Computed values

Q: What does WC give for monoclinic strontium bismuth niobium oxide (Sr2BiNbO6) in C2/m, No. 12?
A: The cell volume per atom is 15 A^3/atom.

Task: estimate the DFT-PBEsol result for orthorhombic WCoNiCu intermetallic in Pmmm, No. 47.
Answer: mass density 12.84 g/cm^3, ⟨d_NN⟩ 2.466 Å, a 3.446 Å, unit cell dimension b 3.530 Å, c 3.881 Å and average nearest-neighbor distance at the 12-coordinate W site 2.562 Å

In the lab, unstrained PbO2 (P42/mnm) shows a volume of 13.87 Å³/atom (diffraction).
Task: estimate the HSEsol result for tetragonal PbO2 (lead dioxide) in I41/amd, No. 141 (+3% (100) biaxial strain).
Answer: cell volume per atom 16 A^3/atom

Q: What does DFT-r2SCAN give for orthorhombic manganese carbide (Mn2C) in Pnnm, No. 58 (remark: doubtful)?
A: The cell volume per atom is 11 A^3/atom.

Q: What does rMS-RPBEl give for Rh4Fe in R-3m?
A: The electronic density of states near the Fermi level (within about 0.2 eV) is 1.163 states/eV per atom, the near-E_F spin polarization is -10.22 % and the maximum spin magnetic moment on a single atom is 2.857 μB.

Task: estimate the DFT-HSE06 result for orthorhombic Cu2PbS2Te in Imm2, No. 44 (pressurized to 0.5 GPa).
Answer: electronic density of states near the Fermi level (within about 0.2 eV) 0.568 states/eV per atom

Task: estimate the MACE-MPA-0 (machine-learned potential) result for Fe5Co2Ni in R3m.
Answer: cell volume per atom 12 A^3/atom

Task: estimate the DFT-PBEsol result for hexagonal tantalum diboride.
Answer: electronic density of states near the Fermi level (within about 0.2 eV) 0.326 states/eV per atom and mean magnitude of the group velocity on the Fermi surface 8.862 10⁵ m/s

Task: estimate the DFT-HSE06 result for monoclinic Cd4Hg2SeTe5 in Cm, No. 8 (pressurized to 1 GPa).
Answer: a 16.88 Å, unit cell dimension b 4.558 Å, c 10.86 Å, mass density 6.473 g/cm^3, ⟨d_NN⟩ 2.763 Å and shortest Cd–neighbor distance in the first coordination shell 2.655 Å

Q: What does DFT-PBEsol give for tetragonal Ag2InAsS4 in I-4, No. 82?
A: The calculated band-gap energy is 1.0 eV.

Q: What does DFT-r2SCAN give for monoclinic Pt2Cu3Au3 intermetallic in P2/m, No. 10?
A: The electronic density of states near the Fermi level (within about 0.2 eV) is 0.378 states/eV per atom.

Task: estimate the DFT-HSE06 result for tetragonal potassium scandium bismuth sulfide (K2Sc2Bi2S) in I4/mmm, No. 139.
Answer: calculated band-gap energy 0.0 eV

Task: estimate the DFT-PBEsol result for Ba2AlGaSn2H2 in P3m1.
Answer: cell volume per atom 23 A^3/atom

Q: What does PET-OMat-S (machine-learned potential) give for tetragonal ordered HfIrCoIn0.5Ga0.5 in I-4, No. 82?
A: The bulk modulus B is 165 GPa.

Experiment gives GaPO4 (P3121) a band gap of 7.1 eV.
Q: What does optB88-vdW give for monoclinic GaPO4 (gallium phosphate) in C2/m, No. 12?
A: The calculated band-gap energy is 3.0 eV.

Q: What does DFT-r2SCAN give for monoclinic lithium iron bromide (Li2FeBr5) in Cm, No. 8?
A: The net magnetic moment μ is 0.0 μ_B/atom.